Computed values

DFT (LDA) predicts that Pt4NiHg (P4/mmm) has a computed bandgap of 0.00 eV. SCAN0 predicts that HgZn2CdSe3Te (Cm, monoclinic) (Cm chemical order, 67% hetero-pairs) has a computed bandgap of 1.92 eV. DFT-PBEsol gives Au5Hf3 (P4/mmm, tetragonal) a computed bandgap of 0.00 eV. LDA+SOC predicts that Cs3LiPd2H4 (Amm2) has a computed bandgap of 0.29 eV. hybrid DFT (HSE06) gives HgCs2Se2 (C2/m, monoclinic) a computed bandgap of 2.53 eV. Experiment gives HgCs2Se2 (Pbam) an optical gap of 3.0 eV (at an unstated temperature, by diffuse reflectance, on a powder). HISS gives CoPt7 (Fm-3m) (+2% biaxial strain in the (001) plane) a computed bandgap of 0.00 eV. DFT-PBEsol gives MoSTe (P6_3mc, hexagonal) a computed bandgap of 0.46 eV. DFT (r2SCAN) gives Sr4Pd8Bi3Sb (Fmm2) (+1.5% biaxial strain in the (010) plane) a computed bandgap of 0.00 eV. TASK gives SnMgF6 (P4/mmm, tetragonal) (P4/mmm chemical order, 67% hetero-pairs) a computed bandgap of 5.34 eV. HSE06@PBE gives AlInZn4O7 (P6_3/mmc, hexagonal) a computed bandgap of 3.10 eV. HSE06+D3(BJ) predicts that IFCl2 (P-1, triclinic) has a computed bandgap of 2.83 eV. hybrid DFT (HSE06) predicts that Ga2AuAgS8 (P-1, triclinic) has a computed bandgap of 0.00 eV.